Calculated properties

Compound  Symmetry  Case  Method  Result  measured
NiCo2O4  Imma  -  GGA-PBE  calculated band gap 0.0 eV  -
K₅Ag₃O₄  Fmm2  -  r²SCAN  density 3.46 g/cm³; cohesive energy 2.98 eV/atom  -
LuScFe₄  F4̄3m  -  r²SCAN  volume 15 Å³/atom  -
TaCo₂Ni₇  P4/nmm  compare: mixture  LDA  calculated band gap in LDA 0.00 eV  -
MgAgP  F4̄3m  -  r²SCAN  density 4.77 g/cm³; cohesive energy 3.06 eV/atom  -
wurtz-kesterite Li₂CoSnS₄  -  -  GGA-PBE  volume 22 Å³/atom  volume = 21.15 Å³/atom (296 K, diffraction)
Ni2F5  C2221  -  r²SCAN+U  density 4.76 g/cm³; energy above competing phases 27 meV/atom  -
L10 MnGa  -  -  r²SCAN  magnetisation μ0M in r2SCAN 0.00 T  -
BaCN2  I4/mcm  -  HSE  calculated band gap 3.8 eV  -
rhombohedral double perovskite La₂NiMnO₆  -  -  r²SCAN+rVV10  density 7.08 g/cm³; energy above competing phases -45 meV/atom; cohesive energy 6.30 eV/atom  -
BaPo  Fm-3m  -  an optimally tuned hybrid with spin-orbit coupling  calculated band gap 1.8 eV  -
CuNiO₂  C2/m  -  r²SCAN+U  density 6.65 g/cm³; energy above competing phases 26 meV/atom  -